First-principles data

rhombohedral B₄C was studied in rVV10, where its volume per atom equals 7.4 Å³ per atom. Li₄Ti₂SnSiO₁₀ (space group P4̄m2) was studied in PBEsol, where its volume per atom equals 11.0 Å³ per atom. 2H-SiGe (+2.4% biaxial strain in the (10-10) plane) was studied in PBE, where its volume per atom equals 23.0 Å³ per atom. Within MACE-MPA-0 (machine-learned potential), sphalerite-type CdTe (at 3 GPa) is found to have a volume per atom of 34.1 Å³ per atom. When CdTe (F-43m) at ambient pressure is measured, the volume is 34.01 Å³/atom (diffraction). 51R-SiC (+1.5% biaxial strain in the (0001) plane) was studied in Tersoff (force field), where its volume per atom equals 10.4 Å³ per atom. Experiment gives unstrained SiC (51-layer polytype, R3m) a volume of 10.34 Å³/atom (diffraction). Within rev-vdW-DF2, MoH₆ (space group Im3̄m) is found to have a volume per atom of 6.9 Å³ per atom. ScBN₂ (space group R3m) was studied in PET-MAD-S 1.6 (machine-learned potential), where its volume per atom equals 10.1 Å³ per atom. Within MACE-MPA-0 (machine-learned potential), HgCo₅O₆ (space group P3m1) (at 8 GPa) is found to have a volume per atom of 12.5 Å³ per atom. Within PBE, hexagonal Y₂O₃ (space group P3̄m1) (+2% biaxial strain in the (11-20) plane) is found to have a volume per atom of 14.0 Å³ per atom. In experiments on unstrained Y2O3 (Ia-3), the volume is 14.90 Å³/atom (295 K, diffraction). Within PBEsol, ZnSiO₃ (space group Imm2) (started as Cm) is found to have a volume per atom of 8.7 Å³ per atom. In experiments on ZnSiO3 (C2/c), the volume is 11.05 Å³/atom (diffraction). LaIr₃Ge₂ (space group P6/mmm) (+3% uniaxial strain along [1-100]) was studied in r2SCAN, where its volume per atom equals 18.0 Å³ per atom. Within rigid-ion Morse (force field), SnSiO₄ (space group P2) is found to have a volume per atom of 14.8 Å³ per atom. rocksalt PbTe was studied in PBE, where its volume per atom equals 35.2 Å³ per atom. In experiments on it, the volume is 33.61 Å³/atom (298 K, diffraction). Within MACE-MPA-0 (machine-learned potential), MgCd2ZnO4 (space group Pm) (+2.4% biaxial strain in the (001) plane) is found to have a volume per atom of 14.7 Å³ per atom. Fe₄Co₅Ni (space group Cmmm) was studied in SevenNet-0 (machine-learned potential) (remark: doubtful: it relaxed to a cell whose proportions differ from the given one's by over 8%), where its volume per atom equals 11.1 Å³ per atom. Within MACE-MPA-0 (machine-learned potential), Cs₂TaNbO₆ (space group Pmm2) is found to have a volume per atom of 19.1 Å³ per atom.